Computed values

Compound & Space group & System & Functional & Remark & Result & experiment \\
\hline
AgPtMg2 & P4/mmm, tetragonal & neutral Pt vacancy (V_Pt), 32-atom cell & WC & - & N(E) within ~0.4 eV of E_F 0.327 states/eV per atom & - \\
FeN & - & film, in (110) orientation,, about 9 Å thick & PBE & - & WF 5.03 eV & - \\
In2NAs & P-4m2, tetragonal & Ge dopant on an As site (Ge_As), 1 in 8 & PBEsol & - & N(E) within ~0.4 eV of E_F 0.248 states/eV per atom & - \\
Ba2Si3Ge & Imm2 & (010) surface, 9.4 Å film & PBE+D3 & - & N(E) within ~0.2 eV of E_F 0.396 states/eV per atom & - \\
TaNS & P4/nmm & - & PBE & - & volume per atom 12.8 Å3/atom & - \\
Al10MoTi & P312, trigonal & Ge dopant on an Al site (Ge_Al) (site 4 of 5), 1 in 30 & PBEsol & - & a 4.910 angstrom; lattice parameter c 8.963 angstrom; ⟨d⟩ from the doped site to its 12 NNs 2.808 angstrom; volumetric strain based on volume per atom 0.014 % & - \\
WNb & Cmmm, orthorhombic & - & LDA & - & N(E) within ~0.2 eV of E_F 0.566 states/eV per atom; average Fermi velocity 8.215 10⁵ m/s & - \\
layered perovskite TiLaKO4 & - & - & PBEsol & - & volume per atom 14.0 Å3/atom & volume = 14.20 Å³/atom (298 K, diffraction) \\
InAc3 & P63/mmc, hexagonal & neutral In vacancy (V_In), 24-atom cell & r²SCAN & - & N(E) within ~0.4 eV of E_F 1.189 states/eV per atom & - \\
hexagonal BiNa3 & P63/mmc, hexagonal & neutral Na vacancy (V_Na), 24-atom cell & r2SCAN0 & doubtful & net spin magnetization integrated over the cell 0.248 Bohr magnetons; maximum atom-resolved spin moment 0.040 Bohr magnetons & - \\
NaReO4 & I41/a & N substituting for O, 12.5% N & LDA & - & net spin magnetization integrated over the cell 1 Bohr magnetons; maximum atom-resolved spin moment 0.670 Bohr magnetons & - \\
PbTiSrBaO6 & Cm, monoclinic & - & PBE & doubtful & directional harmonic mean hole mass ⟨1/m_h*⟩⁻¹ 2.280 m0 & - \\
PtCu5 & P-3m1 & (10-10) surface, 6.8 Å film & PBE & - & N(E) within ~0.2 eV of E_F 0.397 states/eV per atom & - \\
Ge2N2O & Cmc21, orthorhombic & (010) facet, 8.8 Å film & PBE & - & CBM depth below vacuum 4.93 eV & - \\
beta-Sn3N4 & P63/m & (0001) surface, 6.9 Å film & PET-OMat-S (machine-learned potential) & - & surface energy 1.28 J/m² & - \\
InScY2N4 & I4/mmm, tetragonal & - & PBE & - & a 4.768 angstrom; lattice parameter c 9.589 angstrom; ρ_calc 5.997 g cm⁻³; average nearest-neighbor distance 2.331 angstrom; smallest interatomic separation 2.240 angstrom & - \\
CuAgI2 & P3m1, trigonal & (11-20) facet, 6.5 Å film & PBE & - & ionisation energy 5.33 eV & - \\
CrMnTe2 & P-3m1 & (11-20) surface, 6.3 Å film & PBE & - & WF 4.31 eV & - \\
Ga2AlInAs3Sb & Cm, monoclinic & - & PBEsol & - & frequency of the highest optical mode at Γ in the computed cell 357.1 cm^-1; mixing enthalpy with respect to Cm InGa3As3Sb and Cm InAl3As3Sb 11.81 meV atom⁻¹ & - \\
Rb2K3Cl5 & C2/m & (010) surface, 5.3 Å film & PBE0@PBE & - & calculated smallest valence-to-conduction band gap at the same k-point 6.198 eV & - \\
Ba2AgSb & Fm-3m & (110) surface, 8.7 Å film & PW91 & doubtful: it includes the strain energy of another functional's geometry & surface energy 0.41 J/m² & - \\
PtNiGe2 & Pmn21 & (100) surface, 3.6 Å film & PBEsol & - & N(E) within ~0.4 eV of E_F 0.515 states/eV per atom & - \\
Pt & - & (111) facet, 11.4 Å film & PBE & - & WF 5.64 eV & work function = 5.7 eV (fcc, (111) face) \\
MgZnCl4 & P-4m2 & Li substituting for Mg, 1 in 4 & rev-vdW-DF2 & - & substitutional energy 2.86 eV & - \\
Sn2Co3S2 & R-3m, rhombohedral & neutral S vacancy (V_S), 28-atom cell & PBEsol & - & mean radial displacement of the defect's first coordination shell (positive outward) -0.029 angstrom; largest atomic shift in the host crystal 0.129 angstrom & - \\
FeCoMnNi & P4mm & - & PBE & - & volume per atom 11.9 Å3/atom & - \\
AlGa4PAs4 & I-4m2, tetragonal & - & PBE+D3 & - & calculated energy gap 0.83 eV & - \\
A15 PtNb3 & - & Fe dopant on a Pt site (Fe_Pt), 25% Fe & LDA (VWN) & - & N(E) within ~0.4 eV of E_F 0.952 states/eV per atom; net spin magnetization integrated over the cell 0.001 Bohr magnetons; maximum atom-resolved spin moment 0.001 Bohr magnetons & - \\
RuTiO4 & Cmmm, orthorhombic & (100) facet, 6.5 Å film & PBEsol+U & - & N(E) within ~0.2 eV of E_F 0.691 states/eV per atom; electron spin polarization in an energy window around E_F -6.64 %; maximum atom-resolved spin moment 0.268 Bohr magnetons & - \\
Ti2ZrHfO8 & Pm, monoclinic & P dopant on an O site (P_O) (site 7 of 8), 1 in 16 & RPBE & - & net spin magnetization integrated over the cell 1.001 Bohr magnetons; maximum atom-resolved spin moment 0.344 Bohr magnetons & - \\
Ga4P2AsSb & R3m, rhombohedral & (11-20) facet, 6.1 Å film & r²SCAN & - & ionisation energy 5.28 eV & - \\
Al2S3 & R-3c, rhombohedral & (10-11) facet, 7.5 Å film & HSEsol & - & CBM depth below vacuum 3.93 eV & - \\